Computed values

At the LDA level, B1 LiCl (under biaxial strain of -2% in the (001) plane) shows an electron band mass of 0.47 m_e. In experiments on Sr2BN2Cl (Pnma), the volume is 19.87 Å³/atom (diffraction). According to PBEsol, Sr2BN2Cl [#166] has a cell volume per atom of 20 Å³ per atom. At the PBE level, Ni2Ge [Pnma] (-0.75% biaxial strain in the (010) plane) shows a computed bandgap energy of 0.0 eV. At the optB88-vdW level, Hf3ZrO8 [#1] (under biaxial strain of +1.5% in the (001) plane) shows a computed bandgap energy of 4.1 eV. At the PBEsol level, LaPt2GeSn [Pmm2] shows an a-axis lattice constant of 4.468 Å, a unit cell dimension b of 4.478 Å, a unit-cell parameter c of 10.34 Å, a D_calc of 11.57 g/cc, a mean nearest-neighbour distance of 2.707 Å and a min. Ge–1NN distance of 2.456 Å. At the PBE level, GeSnO4 [#65] (remark: doubtful) shows a mean electronic dielectric constant ε_∞ of 4.866 and a static refractive index n(0) averaged over directions of 2.206. At the revTPSS level, YGa2 [P6/mmm] shows a mean density of states in a window of roughly ±0.2 eV centred on E_F of 0.409 states/eV per atom and a ⟨v_F⟩ of 6.523 10⁵ m/s. At the LDA level, La2Se2HI [#25] (remark: doubtful: it includes the strain energy of another functional's geometry) shows a formation energy of -1.7 eV per atom.